DFT results

| Crystal | Symmetry | Case | lab value | Functional | Volume [Å^3/atom] |
|---|---|---|---|---|---|
| Ba4Co4SiGe3 | I4mm, tetragonal | under biaxial strain of +1% in the (001) plane | - | N12 | 25.8 |
| TaW2S2Se4 | P3m1, trigonal | - | - | HSE06+D3(BJ) | 19.2 |
| Pt4Ni3PdAu4Ga4 | I4mm, tetragonal | - | - | HSE06 hybrid DFT | 14.5 |
| Ba2CoB2O6 | R-3m, rhombohedral | - | - | SevenNet-0 (machine-learned potential) | 13.0 |
| Sc4CoCu3 | P4/mmm, tetragonal | under biaxial strain of -3.6% in the (001) plane | - | DFT (PBEsol) | 15.6 |
| ordered Mg0.25Zn0.75Co | P4/mmm, tetragonal | - | - | HSE06 hybrid DFT | 13.5 |
| ordered Cd0.75Zn0.25S | R-3m, rhombohedral | at 4 gigapascals | - | PBEsol+D3 | 17.6 |
| PdAuAg2In6 | P2, monoclinic | - | - | DFT (PBEsol) | 21.7 |
| Ba2Ru3O8 | C2/m | -1.2% biaxial strain in the (001) plane | - | MACE-MPA-0 (machine-learned potential) | 15.3 |
| RuFeNi4 | Pmmm, orthorhombic | - | - | SevenNet-0 (machine-learned potential) | 11.6 |
| PbGe4O9 | C2 | - | volume = 12.59 Å³/atom (diffraction) | r2SCAN+rVV10 | 12.6 |
| Ni5SnAs2 | Immm, orthorhombic | - | - | r2SCAN+rVV10 | 13.3 |
| CdPb4Se5 | I4/mmm, tetragonal | under biaxial strain of -1% in the (110) plane | - | r2SCAN meta-GGA | 27.9 |
| RbRuF6 | R-3m, rhombohedral | - | - | MS-B86bl | 19.5 |
| Sb2TeO6 | Aea2, orthorhombic | - | - | MACE-MPA-0+D3(BJ) (machine-learned potential) | 14.0 |
| TiGeO4 | I-4, tetragonal | - | - | MACE-MPA-0 (machine-learned potential) | 20.7 |
| ordered TaTe0.25S1.75 | R3m, rhombohedral | - | - | rev-vdW-DF2 | 20.5 |
| Ag2Sn | Cmcm, orthorhombic | - | - | PET-OMAD-S (machine-learned potential) | 19.0 |
| C6N12O16 | P21/c, monoclinic | at 3 gigapascals | C6N12O16 (P21/c) at ambient pressure: volume = 12.14 Å³/atom (298 K, diffraction) | r2SCAN+D3(BJ)-ATM | 10.3 |
| SrPtGe | P213, cubic | - | - | r2SCAN+rVV10 | 24.0 |
| NbW4Mo2 | Cm, monoclinic | under biaxial strain of -1.5% in the (001) plane | - | r2SCAN meta-GGA | 15.9 |
| Al3Sb2As | Cmcm, orthorhombic | +2.4% [001] uniaxial strain | - | PET-MAD-S 1.6 (machine-learned potential) | 21.9 |
| La5Ag4Al | P4/mmm, tetragonal | - | - | PET-OMAD-S (machine-learned potential) | 26.4 |
| In7Bi2 | P-31m, trigonal | - | - | r2SCAN meta-GGA | 27.9 |